| formula | symmetry | system | observed | functional | remark | result |
|---|---|---|---|---|---|---|
| Li2MnSnSe4 | I-4 | Ag substituting for Mn, 1 in 4 | undoped Li2MnSnSe4 (orthorhombic): band gap = 2.03 eV | r²SCAN | doubtful: the moment doesn't fit the electron count, so bands are partly filled on this k-mesh | calculated largest spacing between adjacent energy levels near the Fermi level 1.582 eV; calculated highest occupied to lowest unoccupied eigenvalue gap 0.000 eV |
| InGaZnO₄ | R3m | Ta incorporated on the Ga sublattice (Ta_Ga), 1 out of 4 | undoped InGaZnO4 (R-3m): band gap = 3.5 eV (single crystal) | GGA-PBEsol | - | calculated largest spacing between adjacent energy levels near the Fermi level 1.190 eV; calculated highest occupied to lowest unoccupied eigenvalue gap 0.000 eV |
| MgCu₂SiS₄ | Pmn2₁ | Cd incorporated on the Mg sublattice (Cd_Mg), 1 out of 4 | undoped MgCu2SiS4 (Pmn21): band gap = 3.2 eV (powder, UV/Vis/NIR diffuse reflectance) | HSE | - | calculated largest spacing between adjacent energy levels near the Fermi level 2.868 eV; calculated highest occupied to lowest unoccupied eigenvalue gap 2.868 eV |
| SnGe₅SeTe₅ | P1 | Bi incorporated on the Ge sublattice (Bi_Ge) (site 4 of 5), 1 out of 10 | - | GGA-PBEsol | - | calculated largest spacing between adjacent energy levels near the Fermi level 0.273 eV; calculated highest occupied to lowest unoccupied eigenvalue gap 0.000 eV |
| Cd₅ZnSe₅Te | P1 | - | - | GW (G0W0 from HSE06) | - | calculated largest spacing between adjacent energy levels near the Fermi level 1.642 eV; calculated highest occupied to lowest unoccupied eigenvalue gap 1.642 eV |
| Hf5ZrN4O6 | Cm | neutral Hf vacancy (site 3 of 5), 32-atom cell | - | HSE | - | calculated largest spacing between adjacent energy levels near the Fermi level 2.660 eV; calculated highest occupied to lowest unoccupied eigenvalue gap 0.870 eV; net magnetic moment of the simulation cell (spin only) 4 Bohr magnetons; maximum atom-resolved spin moment 1.164 Bohr magnetons |
| NaHf₂N₃ | P3̄m1 | K incorporated on the Na sublattice (K_Na), 1 out of 4 | - | r2SCAN+SOC | - | calculated largest spacing between adjacent energy levels near the Fermi level 2.213 eV; calculated highest occupied to lowest unoccupied eigenvalue gap 2.213 eV |
| BaTa₂As₂O₁₁ | R3̄m | Ge incorporated on the As sublattice (Ge_As), 12.5% Ge doping | - | SCAN+rVV10 | - | calculated largest spacing between adjacent energy levels near the Fermi level 3.069 eV; calculated highest occupied to lowest unoccupied eigenvalue gap 0.000 eV |
| FrOsF₆ | R3̄ | neutral Li interstitial (Liᵢ), 24-atom simulation cell | - | AM05 | - | calculated largest spacing between adjacent energy levels near the Fermi level 2.380 eV; calculated highest occupied to lowest unoccupied eigenvalue gap 0.000 eV |
| CuC₂N₃ | Cmcm | Sc incorporated on the Cu sublattice (Sc_Cu), 25% Sc doping | - | r²SCAN | - | calculated largest spacing between adjacent energy levels near the Fermi level 0.998 eV; calculated highest occupied to lowest unoccupied eigenvalue gap 0.000 eV |
| GaPSSe₃ | P1 | - | - | B1WC | - | calculated largest spacing between adjacent energy levels near the Fermi level 2.705 eV; calculated highest occupied to lowest unoccupied eigenvalue gap 2.705 eV |
| IrGaS | Pmn2₁ | - | - | GGA-PBEsol | - | calculated largest spacing between adjacent energy levels near the Fermi level 0.597 eV; calculated highest occupied to lowest unoccupied eigenvalue gap 0.597 eV |
| BaHfS₃ | R3̄c | - | - | optB86b-vdW | - | calculated largest spacing between adjacent energy levels near the Fermi level 1.182 eV; calculated highest occupied to lowest unoccupied eigenvalue gap 1.182 eV |
| perovskite LaZrNO₂ | - | neutral native N interstitial (Nᵢ), 40-atom simulation cell | undoped LaZrNO2 (Pnma): band gap = 2.8 eV | r2SCAN+D3(BJ) | - | calculated largest spacing between adjacent energy levels near the Fermi level 1.129 eV; calculated highest occupied to lowest unoccupied eigenvalue gap 1.129 eV |
| NaLiH2S2 | C2 | - | - | HISS | - | calculated largest spacing between adjacent energy levels near the Fermi level 5.013 eV; calculated highest occupied to lowest unoccupied eigenvalue gap 5.013 eV |
| chalcopyrite CdGeP₂ | - | Si incorporated on the Ge sublattice (Si_Ge), 1 out of 10 | undoped CdGeP2 (I-42d): band gap = 1.72 eV | PBEsol0 | - | calculated largest spacing between adjacent energy levels near the Fermi level 2.322 eV; calculated highest occupied to lowest unoccupied eigenvalue gap 2.322 eV |
| NbCl2BrI | Immm | neutral Cu interstitial, 30-atom cell | - | HSE06+D3(BJ) | - | calculated largest spacing between adjacent energy levels near the Fermi level 0.928 eV; calculated highest occupied to lowest unoccupied eigenvalue gap 0.660 eV; net magnetic moment of the simulation cell (spin only) 1 Bohr magnetons; maximum atom-resolved spin moment 0.267 Bohr magnetons |
| BaSO4 | Pnma | - | - | r2SCAN+rVV10 | - | calculated largest spacing between adjacent energy levels near the Fermi level 6.924 eV; calculated highest occupied to lowest unoccupied eigenvalue gap 6.924 eV |
| SnSb2Te4 | R-3m | - | - | MVS | - | calculated largest spacing between adjacent energy levels near the Fermi level 0.590 eV; calculated highest occupied to lowest unoccupied eigenvalue gap 0.590 eV |
| chalcopyrite MgSiP₂ | - | Re incorporated on the Mg sublattice (Re_Mg), 25% Re doping | undoped MgSiP2 (chalcopyrite, I-42d): band gap = 2.34 eV (UV-vis-NIR transmittance) | r²SCAN | - | calculated largest spacing between adjacent energy levels near the Fermi level 0.253 eV; calculated highest occupied to lowest unoccupied eigenvalue gap 0.000 eV |
| Mg2Zn4SSe5 | P3m1 | Al substituting for Zn (site 4 of 4), 6.25% Al | - | r2SCAN+D3(BJ) | - | calculated largest spacing between adjacent energy levels near the Fermi level 2.200 eV; calculated highest occupied to lowest unoccupied eigenvalue gap 0.000 eV |
| Cs₄BeP₂ | R3̄m | neutral missing Cs atom (V_Cs) (16-fold site), 28-atom simulation cell | - | LAK | - | calculated largest spacing between adjacent energy levels near the Fermi level 1.346 eV; calculated highest occupied to lowest unoccupied eigenvalue gap 0.000 eV |
| CdHg₄Se₃Te₂ | Cm | neutral missing Te atom (V_Te) (next to 2 Cd and 2 Hg), 30-atom simulation cell | - | BLYP | - | calculated largest spacing between adjacent energy levels near the Fermi level 0.212 eV; calculated highest occupied to lowest unoccupied eigenvalue gap 0.212 eV |
| CuGe₂P₃ | Cc | Si incorporated on the Ge sublattice (Si_Ge) (site 1 of 2), 1 out of 12 | undoped CuGe2P3 (phase not stated): band gap = 0.9 eV (298 K) | r2SCAN0 | doubtful: the cell isn't fully relaxed | calculated largest spacing between adjacent energy levels near the Fermi level 1.480 eV; calculated highest occupied to lowest unoccupied eigenvalue gap 1.480 eV |